Q: What does DFT (PBEsol) give for orthorhombic TiVMn₂B₂ (Fmm2, no. 42) (+1.5% shear deformation between [010] and [100])?
A: The magnetization M is 0.10 μB per atom.

Task: estimate the PBEsol+U result for ilmenite-type SnMnO₃ (under an applied pressure of 7.5 GPa).
Answer: magnetization M 0.00 μB per atom

Q: What does DFT-LDA give for a freestanding sheet of VZrS₂Se₂?
A: The magnetization M is 0.16 μB per atom.

Task: estimate the AM05 result for hexagonal Co₅Cu₃ (P6̄m2, no. 187).
Answer: magnetization M 1.02 μB per atom

Q: What does DFT (PBE) give for Ca4Mn5P5 (Amm2)?
A: The magnetization M is 0.81 μB per atom.

Q: What does DFT (PBEsol) give for monoclinic NaNiO₂ (P2₁/c, no. 14) (+2% (001) biaxial strain)?
A: The magnetization M is 0.25 μB per atom.

Experiment gives Fe0.5Ni0.5 (alloy, Fm-3m) a saturation moment per atom of 1.69 μB (experimental value quoted from Swartzendruber et al.).
Task: estimate the vdW-DF-cx result for cubic FeNi (Pm3̄m, no. 221).
Answer: magnetization M 1.75 μB per atom

Q: What does DFT (PBEsol) give for rhombohedral ScVAs₂ (R3̄m, no. 166) (+0.8% (0001) biaxial strain)?
A: The magnetization M is 0.41 μB per atom.

Q: What does DFT (r2SCAN) give for orthorhombic CoFe₂ (Fmmm, no. 69) (-3% equibiaxial strain in (001), other strain components zero)?
A: The magnetization M is 2.36 μB per atom.

As measured, MnNi3 (Pm-3m) has a saturation moment per atom of 1.02 μB (Cu3Au type (L1_2)).
Task: estimate the DFT-LDA result for cubic MnNi₃ (Pm3̄m, no. 221) (remark: doubtful).
Answer: magnetization M 0.97 μB per atom

Q: What does DFT (r2SCAN) give for tetragonal SmAgGa₃ (I4̄m2, no. 119) (at the lattice parameters of SmCuGa₃)?
A: The magnetization M is 1.15 μB per atom.

In experiments on Co (Fm-3m), the saturation moment per atom is 1.7 μB (close-packed cubic).
Task: estimate the optB86b-vdW result for face-centered cubic Co.
Answer: magnetization M 1.58 μB per atom

Experimentally, FeCu (alloy, Fm-3m) has a saturation moment per atom of 1.162 μB (0 K, saturation magnetization).
Task: estimate the PW91 result for rhombohedral FeCu (R3̄m, no. 166).
Answer: magnetization M 1.16 μB per atom

Q: What does RPBE give for tetragonal MnFePt₆ (P4/mmm, no. 123)?
A: The magnetization M is 1.11 μB per atom.

Q: What does DFT (r2SCAN) give for cubic CoAl (Pm3̄m, no. 221) (at the lattice parameters of IrAl)?
A: The magnetization M is 0.23 μB per atom.

Q: What does DFT (PBE) give for rhombohedral CdCoO₂ (R3m, no. 160) (remark: not the ground state)?
A: The magnetization M is 0.76 μB per atom.